DFT results

Ti3C2Bi [P63/mmc] by r²SCAN → modulus of elasticity in shear 75 GPa, elastic modulus 192 GPa
Sc2NiAs [Pmc21] by r²SCAN → modulus of elasticity in shear 61 GPa, elastic modulus 154 GPa
η-carbide W6Fe6C, (111) face by r²SCAN → surface energy σ 3.2 J/m2
Cu2MgSiTeSe3 [Cm] by HSE → theoretical E_g^dir 1.82 eV, theoretical band gap with SOC 1.73 eV
zinc-blende ZnPo by r2SCAN+rVV10 → bulk modulus 45 GPa
TaRhGe [Pnma] by r²SCAN → average volume per atom 15 Å³ per atom
RhTiVO6 [P42nm], (110) face by r2SCAN+U → VBM depth below vacuum 6.4 eV
BaLaAlO4 [P212121] by r²SCAN → bulk modulus 113 GPa
Li5Zn2N3 [R3m] by r²SCAN → mass per unit volume 3.47 g/cc, E_compound − E_competing phases 17 meV/atom, crystal binding energy relative to isolated atoms 2.96 eV per atom
PdAlTe2 [I-42d] by r2SCAN+rVV10 → magnetization M 0.0 μ_B/atom
Mg8MoSn7Sb15Te [P1] by r2SCANh → theoretical bandgap 0.0 eV
SrZnO2 [Pnma] by r2SCAN+U, scaled to measurement → photoluminescence (PL) emission energy of divalent manganese from r2SCAN with a Hubbard U correction 2.18 eV
Cs2Sb2TeSe3 [P-1] by r2SCAN+rVV10 → average volume per atom 37 Å³ per atom
In3AlO6 [R3] by HSE → average volume per atom 11 Å³ per atom
CdAl2GeAs4 [I-4] by HSE → theoretical E_g^dir 1.14 eV
AgCu2TaTe2S2 [P222] by DD-r2SCANH with spin-orbit coupling → theoretical bandgap 2.2 eV
Hf3CuBe5 [Cmc21] by r²SCAN → magnetization M 0.0 μ_B/atom
OsIr2 [P-3m1] by r2SCAN+rVV10 → magnetization M 0.0 μ_B/atom
Ca2La3Si3 [P63/mcm] by GGA-PBEsol → bulk modulus 51 GPa
CaBiZnVO6 [P21/m], (100) face by r²SCAN → surface energy σ 0.8 J/m2
Mg4CdV3F16 [Imm2] by r2SCAN+U → enthalpy of formation -3.3 eV per atom
K2MgSe2 [Ibam] by r2SCAN+rVV10 → average volume per atom 30 Å³ per atom
Pd2GaSn3 [R3m], (0001) face, slab: large by RPBE → E_ads(C) from RPBE 4.35 eV, CH3 adsorption energy (RPBE) 0.87 eV, difference in adsorption energy (C minus CH3) calculated with the RPBE functional 3.48 eV
SrBe4O5 [Pnna] by r²SCAN → magnetization M 0.0 μ_B/atom
YThC2As [Cmcm] by r²SCAN → magnetization M 0.0 μ_B/atom
W8SnBi [I4mm] by r2SCAN+rVV10 → average volume per atom 18 Å³ per atom
Mn13Ge2 [P-1], (10-1) face by r²SCAN → surface energy σ 1.4 J/m2
AgBOS [P21] by HSE → theoretical E_g^dir 2.41 eV, theoretical band gap with SOC 2.40 eV
MgAl2O4 [Pmma] by r²SCAN → mass per unit volume 3.55 g/cc, E_compound − E_competing phases 34 meV/atom, crystal binding energy relative to isolated atoms 6.11 eV per atom [experimental value: MgAl2O4 (Fd-3m): density 3.6 g/cm³, cohesive energy 6.101 eV per atom]
Ba2CaMoO6 [I4/m] by r2SCAN+rVV10 → average volume per atom 15 Å³ per atom [experimental value: Ba2CaMoO6 (Fm-3m): volume 14.71 Å³/atom (diffraction)]
Ca6Cu6BiSbP4 [Amm2] by r2SCANh → average volume per atom 20 Å³ per atom
ZnGa5HfN7 [C222], (101) surface by r²SCAN → surface energy σ 1.9 J/m2